Calculated properties

When orthorhombic ordered Sc₀.₅In₀.₅N (Pna2₁, no. 33) is calculated with PET-MAD-S 1.6+D3(BJ) (machine-learned potential), the compression modulus is 134 GPa.

When face-centered cubic hafnium is calculated with rev-vdW-DF2, the compression modulus is 104 GPa. Experimentally, Hf (hexagonal, P63/mmc) has a bulk modulus of 110 GPa.

When monoclinic ordered PtGe₀.₅Si₀.₅ (P2₁/m, no. 11) is calculated with MACE-MPA-0 (machine-learned potential), the compression modulus is 171 GPa.

When orthorhombic NbTaCN (Pmm2, no. 25) is calculated with MACE-MPA-0 (machine-learned potential), the compression modulus is 324 GPa.

When ScGaAl2N4 (Cm) is calculated with PET-OMat-S (machine-learned potential), the compression modulus is 167 GPa.

We ran PET-OMAD-S (machine-learned potential) on CaI2 (Pnnm) and found that its compression modulus is 18 GPa.

We ran DFT (PBEsol) on monoclinic Al₃P₂As (Cm, no. 8) and found that its compression modulus is 82 GPa.

We ran rev-vdW-DF2 on cubic boron arsenide (F4̄3m, no. 216) and found that its compression modulus is 130 GPa. In the lab, it shows a bulk modulus of 148 GPa (zinc blende).

We ran PET-OMat-S (machine-learned potential) on rhombohedral HgMgSeTe (R3m, no. 160) and found that its compression modulus is 38 GPa.

When zincblende Si₀.₅Ge₀.₅ is calculated with DFT (r2SCAN), the compression modulus is 86 GPa.

We ran GFN1-xTB (tight binding) on tetragonal NbSi₄C₅ (I4̄m2, no. 119) and found that its compression modulus is 176 GPa.

We ran AM05 on half-Heusler SnNiTh and found that its compression modulus is 108 GPa.

We ran r²SCAN+D3(BJ) on molybdenum (Mo) and found that its compression modulus is 281 GPa. Measurements on Mo (Im-3m) find a bulk modulus of 261 GPa (bcc).

We ran SevenNet-0 (machine-learned potential) on orthorhombic magnesium cadmium copper oxide (Mg₃CdCu₄O₈) (Amm2, no. 38) and found that its compression modulus is 92 GPa.

We ran PET-OMAD-S+D3(BJ) (machine-learned potential) on rhombohedral Bi₂SeTe₂ (R3m, no. 160) and found that its compression modulus is 47 GPa. In the lab, Bi2SeTe2 (alloy, R-3m) shows a bulk modulus of 38.3 GPa (synchrotron powder diffraction).

We ran MACE-MPA-0 (machine-learned potential) on hexagonal intermetallic GdHgAl (P6₃/mmc, no. 194) and found that its compression modulus is 63 GPa.

When hexagonal lithium zinc carbide (LiZnC₁₂) (P6/mmm, no. 191) is calculated with DFT (PBEsol), the compression modulus is 96 GPa.

When monoclinic NbTaAsP (Cm, no. 8) is calculated with SevenNet-l3i5 (machine-learned potential), the compression modulus is 184 GPa.

When tetragonal magnesium copper tin telluride (MgCu₂SnTe₄) (I4̄, no. 82) is calculated with PET-MAD-S 1.6 (machine-learned potential), the compression modulus is 45 GPa.

We ran PET-OMat-S (machine-learned potential) on monoclinic Ge₈Si₇C (Cm, no. 8) and found that its compression modulus is 77 GPa.

When cubic strontium europium oxide (SrEu₃O₄) (Pm3̄m, no. 221) is calculated with MACE-MPA-0 (machine-learned potential), the compression modulus is 88 GPa.

When rhombohedral ordered Ge₀.₁₂₅Si₀.₈₇₅C (R3m, no. 160) is calculated with SevenNet-l3i5 (machine-learned potential), the compression modulus is 205 GPa.

We ran DFT (PBEsol) on tetragonal Al₅N₄As (I4̄, no. 82) and found that its compression modulus is 160 GPa.

When hexagonal Ru₄GeV (P6̄, no. 174) is calculated with PET-OMat-S (machine-learned potential), the compression modulus is 186 GPa.